MgBeSiC2 (P3m1) was studied in HSE06+D3, where its calculated bandgap equals 2.2 eV.
NaBiS2 (C2/m) was studied in HSE06 with spin-orbit coupling, where its calculated bandgap equals 0.8 eV. Experiment gives NaBiS2 (alloy, Fm-3m) a band gap of 1.4 eV (nanostructure, optical absorption).
Y2BeS4 (Pnma) was studied in r2SCAN, where its calculated bandgap equals 2.9 eV.
Within HSE06, AgMo3O10 (P2/c) is found to have a calculated bandgap of 2.1 eV.
CsRb(SH)(SeH) (P21/m) was studied in HSE06, where its calculated bandgap equals 3.9 eV.
Within HSE06, cesium auride oxide (Cs3AuO) (Pnma) is found to have a calculated bandgap of 1.1 eV.
EuZnIn12Se7S7 (P1) was studied in HSE06, where its calculated bandgap equals 1.1 eV.
Within HSE06, Dy2Mo3O12 (P-42_1m) (remark: 4f levels left out) is found to have a calculated bandgap of 5.0 eV.
BiRhO3 (Cmcm) was studied in HSE06, where its calculated bandgap equals 2.0 eV. Experiment gives BiRhO3 (Pnma) a band gap of 1.3 eV (powder, diffuse reflectance).
Gd7Ti5O20 (P1) was studied in HSE06, where its calculated bandgap equals 2.2 eV.
KYThTiO6 (P4/nmm) was studied in HSE06, where its calculated bandgap equals 3.3 eV.
Within r2SCAN+rVV10, LiScHf3Te4Se4 (P3m1) is found to have a calculated bandgap of 0.3 eV.
Within r2SCAN, ZrNiGe (P-62m) is found to have a calculated bandgap of 0.0 eV.
Within r2SCAN, Pt2Nb7N6 (R3m) is found to have a calculated bandgap of 0.0 eV.
β-AgI (P63mc) was studied in HSE06, where its calculated bandgap equals 2.5 eV. In the lab, it shows a band gap of 2.8 eV (wurtzite, 300 K).
wulfenite (lead(II) molybdate) was studied in DD-r2SCANH with spin-orbit coupling, where its calculated bandgap equals 4.2 eV.
Within r2SCAN, LaNdS2 (R-3m) (spin-unpolarized) (remark: 4f levels left out) is found to have a calculated bandgap of 0.0 eV.
Within HSE06+D3, LiCuMgSnS4 (I-4) is found to have a calculated bandgap of 2.5 eV.
Within r2SCAN, Mg2GeSe4 (Pnma) is found to have a calculated bandgap of 1.9 eV. In the lab, Mg2GeSe4 (Pnma) shows a band gap of 2.02 eV (orthorhombic, single crystal).
Within HSE06, Mg2SnSeI4 (Cmcm) is found to have a calculated bandgap of 2.5 eV.
Within HSE06, pyrite-type zinc disulfide is found to have a calculated bandgap of 2.5 eV. Measurements on ZnS2 (Pa-3) find a band gap of 2.7 eV.
K7AsS2 (P6_3/mmc) was studied in HSE06+D3, where its calculated bandgap equals 1.1 eV.
Within r2SCAN+rVV10, MgWN2 (P6_3/mmc) is found to have a calculated bandgap of 1.2 eV.
Within r2SCAN, GaRh3O6 (R3) is found to have a calculated bandgap of 1.4 eV.